Simulation summary

1. inverse trirutile Cr2O6Te(001) surface, slab thickness = 13.7 Å: r²SCAN+rVV10 magnetization M 0.52 Bohr magnetons per atom
2. Mg2N3P (Cmc21), Se_P defect, on 1 of 6 sublattice sites: HSE06 (remark: doubtful) calculated largest Eg near the Fermi energy 1.726 eV [measured: undoped Mg2N3P (Cmc21): band gap 5.0 eV (powder, diffuse reflectance)]
3. Cd3Ga2GeO8 (Cm): DD-RSH-CAM calculated largest Eg near the Fermi energy 3.140 eV, calculated gap between the highest occupied and lowest unoccupied levels 3.140 eV
4. Al5B20C2N23 (P1), two solute atoms near each other: HSE06 calculated largest Eg near the Fermi energy 4.273 eV, calculated gap between the highest occupied and lowest unoccupied levels 4.273 eV
5. Pt3S2Se4, Cl substituting for Se (site 1 of 2) in a sheet, 1 in 12: PBEsol substitutional energy 0.44 eV
6. CoGeTe (Pbca), Te_Ge^0 defect, supercell size: 24 atoms: r²SCAN+rVV10 (remark: doubtful: the moment doesn't fit the electron count, so bands are partly filled on this k-mesh) calculated gap between the highest occupied and lowest unoccupied levels 0.000 eV
7. AgRhTi4, slab cut parallel to the (110) plane, approx. thickness 8 Å, Ir instead of the outermost Rh: PBEsol work function Φ 4.08 eV
8. MnFe2PdCo2 (P2/m): r2SCAN cell length a 4.127 Å, lattice parameter b 2.971 Å, length of lattice vector c 6.528 Å, density 8.546 g/cc, average nearest-neighbor distance 2.463 Å, average distance between Pd and its 14 nearest neighbours 2.746 Å
9. Hf4Ti3C3N4 (R3m): PBEsol E_form -1.49 eV atom⁻¹
10. As3Cd2KMg2 (R-3m), V_K^0 defect, pure-element reservoirs, 32-atom supercell: r²SCAN+D3(BJ)-ATM ΔEf 2.67 eV
11. 2H-CuO2Sc (P63/mmc), P_O defect, on 1 of 16 sublattice sites: HSE06 (remark: doubtful: the run may have ended in a false, metastable or unconverged electronic or spin state) calculated gap between the highest occupied and lowest unoccupied levels 0.178 eV
12. As4Ga6InP3 (P1), P_As^0 defect (site 4 of 4), supercell size: 28 atoms: GW (G0W0 from HSE06) calculated largest Eg near the Fermi energy 1.619 eV, calculated gap between the highest occupied and lowest unoccupied levels 1.619 eV
13. F2O2U (R-3m): r2SCAN calculated electronic band gap 2.72 eV
14. S2Ta (R-3m), Mo_Ta defect, on 1 of 8 sublattice sites: GAM (remark: doubtful: it includes the strain energy of another functional's geometry) substitutional energy 1.22 eV
15. TiSi (C2/c): PBEsol atomic volume 14.5 Å3/atom
16. orthorhombic LaO3Ti(100) surface, slab thickness = 5.6 Å: PBEsol density of states within about 0.2 eV of the Fermi energy 0.532 states/eV per atom
17. CaGe4InLa3Sn (Pm): r2SCAN density of states within about 0.4 eV of the Fermi energy 0.397 states/eV per atom, La4InSnGe4–Ca4InSnGe4 mixing energy (P4/m endmembers as reference) -9.335 meV per atom
18. Sr3CaZr4N8 (C2/m): HSE03+SOC density of states within about 0.4 eV of the Fermi energy 0.091 states/eV per atom
19. Pd3Ta2 (I4/mmm), Nb_Ta defect, on 1 of 10 sublattice sites: r2SCAN cell length a 2.821 Å, length of lattice vector c 19.94 Å, average of the 12 shortest interatomic distances from the doping site 2.817 Å, per-atom volume change ΔV/V0 0.015 %
20. Na2Te2O7 (Imma), Mg substituting for Na (site 1 of 2), 1 in 8: MACE-MPA-0+D3(BJ) (machine-learned potential) substitutional energy -2.19 eV
21. zinc-blende CdSe (F-43m), Pb_Cd defect, on 1 of 16 sublattice sites: HSE06 calculated largest Eg near the Fermi energy 1.258 eV, calculated gap between the highest occupied and lowest unoccupied levels 1.258 eV [measured: undoped CdSe (zincblende, F-43m): band gap 1.67 eV]
22. AuRh2Y2(100) surface (P4/mbm), slab thickness = 10.7 Å: WC density of states within about 0.2 eV of the Fermi energy 0.577 states/eV per atom
23. Hf2O8SiTi (I-4m2), Sc_Ti defect, on 1 of 4 sublattice sites: r²SCAN+D3(BJ)-ATM (remark: doubtful: the moment doesn't fit the electron count, so bands are partly filled on this k-mesh) calculated largest Eg near the Fermi energy 4.368 eV, calculated gap between the highest occupied and lowest unoccupied levels 0.000 eV
24. CdPb4S3Se2(11-20) surface (R3m), slab thickness = 4.2 Å: LDA ionisation energy 5.08 eV